Computed values

At the MEAM (force field) level, AlN (F-43m) (+1.6% uniaxial strain along [111]) shows a volume of 10 Å³ per atom. Measurements on unstrained AlN (P63mc) find a volume of 10.43 Å³/atom (diffraction).
According to PBE+D3(BJ), PtS2 (P-3m1) has a volume of 17 Å³ per atom. Experiment gives PtS2 (P-3m1) a volume of 18.26 Å³/atom (diffraction).
According to PET-MAD-S 1.6 (machine-learned potential), B4As3Sb (Cm) (-2% biaxial strain in the (001) plane) has a volume of 14 Å³ per atom.
At the CHGNet 0.3.0 (machine-learned potential) level, Co6Cu (R-3m) (+2% biaxial strain in the (0001) plane) shows a volume of 11 Å³ per atom.
According to MACE-MPA-0 (machine-learned potential), hcp titanium (at 8 GPa) has a volume of 16 Å³ per atom. Experimentally, Ti (P63/mmc) at ambient pressure has a volume of 17.64 Å³/atom (diffraction).
At the LDA level, TaPtSe4 (C2/m) (at 4 GPa) shows a volume of 20 Å³ per atom.
According to PET-OMAD-S (machine-learned potential), CsNaSe (P4/nmm) has a volume of 33 Å³ per atom. In the lab, CsNaSe (P4/nmm) shows a volume of 33.56 Å³/atom (diffraction).
At the PBE+D3(BJ) level, WTi2ReS8 (P-6m2) shows a volume of 18 Å³ per atom.
At the r2SCAN level, cadmium metagermanate (CdGeO3) (R-3c) (+2% biaxial strain in the (0001) plane) shows a volume of 11 Å³ per atom. When unstrained CdGeO3 (C2/c) is measured, the volume is 12.98 Å³/atom (diffraction).
At the r2SCAN level, Mg2CdZn2O5 (R3m) (-3% uniaxial strain along [0001]) shows a volume of 13 Å³ per atom.
According to PBEsol, molybdenum mononitride (MoN) (P6_3/mmc) has a volume of 10 Å³ per atom. In experiments on MoN (P63mc), the volume is 10.01 Å³/atom (diffraction).
According to PET-OMat-S (machine-learned potential), BaTi2HfO6 (R32) (at 6 GPa) has a volume of 12 Å³ per atom.
According to GFN1-xTB (tight binding), RuCo3Si8 (Cmmm) has a volume of 14 Å³ per atom.
At the LDA level, tantalum diselenide (TaSe2) (P6_3/mmc) shows a volume of 21 Å³ per atom. In the lab, it shows a volume of 21.58 Å³/atom (diffraction).
According to PBE, Sr2SnHfO6 (P4/mmm) has a volume of 14 Å³ per atom.
According to r2SCAN, TiPb2NbO6 (Pmm2) has a volume of 13 Å³ per atom.
At the r2SCAN+D3(BJ) level, Sn2HfS6 (P-3m1) shows a volume of 23 Å³ per atom.
At the LDA level, cubic fluorite stannic oxide shows a volume of 11 Å³ per atom. Experimentally, SnO2 (P42/mnm) has a volume of 11.92 Å³/atom (diffraction).
At the r2SCAN level, KLaRuO4 (I4mm) (+4.5% biaxial strain in the (001) plane) shows a volume of 14 Å³ per atom.
According to PET-MAD-S 1.6 (machine-learned potential), TiW (Cmmm) has a volume of 16 Å³ per atom.
According to LDA, CdZnS2 (F-43m) has a volume of 21 Å³ per atom.
At the PET-MAD-S 1.6+D3(BJ) (machine-learned potential) level, In2Ga3YN6 (P3m1) (-0.75% biaxial strain in the (0001) plane) shows a volume of 14 Å³ per atom.
According to r2SCAN, trilithium phosphate (Li3PO4) (Pnma) has a volume of 10 Å³ per atom. In the lab, it shows a volume of 9.85 Å³/atom (diffraction).
At the PBE level, CdGe2SiS5 (Cm) shows a volume of 21 Å³ per atom.
At the MACE-MPA-0 (machine-learned potential) level, Ba3Ru2O7 (I4/mmm) (-2% uniaxial strain along [001]) shows a volume of 15 Å³ per atom.
According to PBEsol, cesium peroxide (CsO) (Immm) has a volume of 25 Å³ per atom. Experiment gives CsO (Immm) a volume of 26.11 Å³/atom (diffraction).
At the MACE-MPA-0 (machine-learned potential) level, Ge5Si9 (C2) (+0.8% biaxial strain in the (001) plane) shows a volume of 22 Å³ per atom.
At the PET-OMAD-S (machine-learned potential) level, In8AsPSb6 (Imm2) (+0.75% uniaxial strain along [100]) shows a volume of 33 Å³ per atom.
According to PBE, B2 ScRu (Pm-3m) (+1.5% biaxial strain in the (001) plane) has a volume of 17 Å³ per atom. Experimentally, unstrained ScRu (Pm-3m) has a volume of 16.43 Å³/atom (diffraction).
According to LDA, MgZn3O4 (Amm2) (+2.25% uniaxial strain along [001]) has a volume of 12 Å³ per atom.
At the SCAN level, rock salt germanium monoselenide (Fm-3m) shows a volume of 22 Å³ per atom. As measured, GeSe (Pnma) has a volume of 22.91 Å³/atom (diffraction).
At the PBE level, D022 TaAl3 (I4/mmm) shows a volume of 16 Å³ per atom. As measured, it has a volume of 15.75 Å³/atom (293 K, diffraction).